Calculated properties

At the DFT-r2SCAN level, In2CaS3O [Cm, monoclinic] (remark: without LO-TO splitting) shows a highest Γ-point phonon frequency of 466 cm⁻¹.
At the SevenNet-0 (machine-learned potential) level, Ge3Si2C [P3m1, trigonal] (+0.5% biaxial strain in the (10-10) plane) shows a lowest zone-centre optic mode frequency (negative when imaginary) of 70.96 cm⁻¹.
According to DFT-HSE06, ordered Mg0.2Zn0.8Te [I-4m2, tetragonal] has a calculated minimum direct band gap of 2.346 eV and a harmonic mean of the directional hole effective masses of 0.277 m_e.
At the DFT-HSE06 level, Ag5YBa2S6 [C2/m, monoclinic] (+1% biaxial strain in the (010) plane) shows a calculated E_gap of 2.1 eV.
In the lab, unstrained In2Si2O7 (C2/m) shows a highest zone-centre phonon of 1175 cm⁻¹ (infrared spectroscopy). At the DFT-PBEsol level, thortveitite-type In2Si2O7 (-2% uniaxial strain along [001]) (remark: without LO-TO splitting) shows a highest Γ-point phonon frequency of 1131 cm⁻¹.
According to PET-OMat-S (machine-learned potential), Ga4NP2Sb [Pmm2] has a lowest zone-centre optic mode frequency (negative when imaginary) of 55.80 cm⁻¹.
According to DFT-r2SCAN, Bi3AuNi [P2_1/m, monoclinic] (+6.75% shear strain between [010] and [001]) has a lowest zone-centre optic mode frequency (negative when imaginary) of 25.56 cm⁻¹.
At the DFT-HSE06 level, stannite-type SnCdCu2Te4 (-1.6% uniaxial strain along [001]) shows a calculated minimum direct band gap of 0.729 eV, a strain energy Es of 0.874 meV/atom and a longitudinal stress in uniaxial tension (+) or compression (−) of -0.562 GPa.